Simulation summary

GGA-PBE run on Mg2AlTaO6 (magnesium aluminum tantalum oxide) (space group Fm-3m) finished: average volume per atom = 11.1 Å^3/atom
GGA-PBE run on cubic STO (space group Pm-3m), at 7.5 GPa finished: average volume per atom = 11.8 Å^3/atom; vs lab value: SrTiO3 (Pm-3m) at ambient pressure: volume 11.91 Å³/atom (diffraction)
DFT-LDA run on AgGaOTe (space group R3m), at 4 GPa finished: average volume per atom = 16.6 Å^3/atom
GGA-PBEsol run on ZrNi4As2 (space group P42/mnm), +2% biaxial strain in the (001) plane finished: average volume per atom = 13.2 Å^3/atom
PET-OMAD-S (machine-learned potential) run on Hf5Zr2N7 (space group C2/m) finished: average volume per atom = 11.5 Å^3/atom
PET-OMAD-S (machine-learned potential) run on Ga6NSb5 (space group Cm) finished: average volume per atom = 25.1 Å^3/atom
GGA-PBEsol run on Cs3BrI2 (space group I4/mmm), -0.75% biaxial strain parallel to (001) finished: average volume per atom = 52.2 Å^3/atom
PET-OMAD-S (machine-learned potential) run on In2Te3 (indium(III) telluride) (space group Imm2), under uniaxial strain of +2% in the [001] direction finished: average volume per atom = 35.0 Å^3/atom; vs lab value: unstrained In2Te3 (F-43m): volume 35.18 Å³/atom (diffraction)
PBE+U run on Pb3NiTa2O9 (lead nickel tantalum oxide) (space group Cm) finished: average volume per atom = 13.7 Å^3/atom
MACE-MPA-0 (machine-learned potential) run on Al2NbSbO8 (space group Cm) finished: average volume per atom = 12.2 Å^3/atom
r2SCAN+D3(BJ) run on In2TeSe (space group P63mc) finished: average volume per atom = 32.8 Å^3/atom
MACE-MPA-0+D3(BJ) (machine-learned potential) run on Mo2S3Se (space group Pmm2) finished: average volume per atom = 18.3 Å^3/atom
DFT-LDA run on Sn2SSe (space group Amm2) finished: average volume per atom = 23.9 Å^3/atom
MACE-MPA-0 (machine-learned potential) run on WN (tungsten mononitride) (space group F-43m) finished: average volume per atom = 11.9 Å^3/atom; vs lab value: WN (P-6m2): volume 10.23 Å³/atom (diffraction)
DFT-LDA run on CaAu2Si2 (calcium gold silicide) (space group I4/mmm), at 6 GPa finished: average volume per atom = 17.2 Å^3/atom; vs lab value: CaAu2Si2 (I4/mmm) at ambient pressure: volume 18.70 Å³/atom (diffraction)
PET-OMat-S (machine-learned potential) run on Hf2ZrSiO8 (space group I-4m2), +0.75% biaxial strain parallel to (001) finished: average volume per atom = 12.4 Å^3/atom
r2SCAN meta-GGA run on Mg2SmNd intermetallic (space group Fm-3m) finished: average volume per atom = 31.6 Å^3/atom
r2SCAN meta-GGA run on ScIn2AlN4 (scandium indium aluminum nitride) (space group C2/m) finished: average volume per atom = 11.3 Å^3/atom
CHGNet 0.3.0 (machine-learned potential) run on ZnCd intermetallic (space group Pm-3m), at 1 GPa finished: average volume per atom = 18.6 Å^3/atom
GGA-PBEsol run on VCrB7C (space group Pm), +0.75% biaxial strain in the (001) plane finished: average volume per atom = 7.4 Å^3/atom
r2SCAN meta-GGA run on Cd4S3Se (space group P3m1) finished: average volume per atom = 26.2 Å^3/atom
DFT-LDA run on CdSn2ZnO4 (cadmium tin zinc oxide) (space group Imm2), at 3 GPa finished: average volume per atom = 14.8 Å^3/atom
GGA-PBE run on Cs2Au2I3Cl3 (space group Fmm2), under uniaxial strain of -1.2% in the [001] direction finished: average volume per atom = 39.7 Å^3/atom
MACE-MPA-0 (machine-learned potential) run on Pb2AsTaO6 (space group Amm2) finished: average volume per atom = 15.6 Å^3/atom
DFT-LDA run on Hf2ZrSnS8 (hafnium zirconium tin sulfide) (space group P-42m), at 5 GPa finished: average volume per atom = 18.7 Å^3/atom
PBE+U run on Zn2Mn3SbO8 (space group P63mc) finished: average volume per atom = 11.9 Å^3/atom
PET-OMat-S (machine-learned potential) run on Ir (iridium) (space group P63/mmc) finished: average volume per atom = 14.5 Å^3/atom; vs lab value: Ir (Fm-3m): volume 14.15 Å³/atom (diffraction)
SevenNet-l3i5 (machine-learned potential) run on Sn7Si9 (space group R3m), -3% biaxial strain in the (0001) plane finished: average volume per atom = 25.8 Å^3/atom
r2SCAN+D3(BJ) run on LaB6 (space group Pm-3m) finished: average volume per atom = 10.1 Å^3/atom; vs lab value: volume 10.26 Å³/atom (diffraction)
GGA-PBEsol run on RuCoNiSi6 (ruthenium cobalt nickel silicide) (space group P3m1), +3% biaxial strain parallel to (0001) finished: average volume per atom = 13.8 Å^3/atom
r2SCAN meta-GGA run on Ta3As5 (tantalum arsenide) (space group Pmmm), at 4 GPa finished: average volume per atom = 16.6 Å^3/atom
SevenNet-l3i5+D3(BJ) (machine-learned potential) run on LiBeN (lithium beryllium nitride) (space group P21/c) finished: average volume per atom = 8.2 Å^3/atom; vs lab value: volume 8.58 Å³/atom (diffraction)